antimony trichloride (#173)
functional: PET-MAD-S 1.6+D3(BJ) (machine-learned potential)
volume per atom: 30.5 A^3/atom

fluorite-type cobalt disilicide, ε_biax = +0.8% in the (001) plane
functional: MACE-MPA-0 (machine-learned potential)
volume per atom: 13.0 A^3/atom
lab value: unstrained CoSi2 (Fm-3m): volume = 12.87 Å³/atom (diffraction)

KSe4Cl (F-43m), at 4.5 GPa
functional: PBE+D3(BJ)
volume per atom: 34.0 A^3/atom

HfVS₄ (#7)
functional: GGA-PBEsol
volume per atom: 18.0 A^3/atom

ScInN2 (P-6m2)
functional: GGA-PBE
volume per atom: 14.3 A^3/atom

Bi6Te5Se (P3m1), +1% uniaxial strain along [1-100]
functional: GFN1-xTB (tight binding)
volume per atom: 30.1 A^3/atom

wurtzite indium arsenide
functional: r²SCAN
volume per atom: 28.5 A^3/atom
lab value: InAs (F-43m): volume = 27.79 Å³/atom (diffraction)

HfTiSi2O8 (Pmmm), -3% biaxial strain in the (010) plane
functional: GGA-PBEsol
volume per atom: 9.3 A^3/atom